formula  space group  system  experiment  functional  remark  result
ordered Hf0.25Zr0.25Ti0.5O2  C2/m, monoclinic  +1% equibiaxial strain in (100)  -  r²SCAN  -  cell volume per atom 11.6 Å^3/atom
AgCoF6V  Cmm2, orthorhombic  -  -  r²SCAN  -  highest spin magnetic moment among all atomic sites 2.780 μ_B
ZnGa6SiN8  P-42m  +3.6% shear strain between [110] and [001]  -  HSE06@PBE  -  computed minimum direct energy gap 3.053 eV
SnSi5C6  P3m1  -  -  r²SCAN  -  computed E_g 0.63 eV
cubic BaF2  Fm-3m, cubic  -  density = 4.89 g/cm³ (printed as specific gravity), a = 6.2 Å  GGA-PBE  -  D_calc 4.696 g/cm3; ⟨d_NN⟩ 2.720 Å; lattice parameter a 6.283 Å; average nearest-neighbor distance at the 8-coordinate Ba site 2.720 Å
CoMnO6Ti2  R3, rhombohedral  -  -  r²SCAN  not the ground state  total magnetic moment per atom 0.60 μB/atom
Co2La4NiO10  I4/mmm, tetragonal  -  -  PBE+U  -  total magnetic moment per atom 0.12 μB/atom
AlAs3In2  I-4m2, tetragonal  -  -  PBEsol+D3  -  cell volume per atom 25.7 Å^3/atom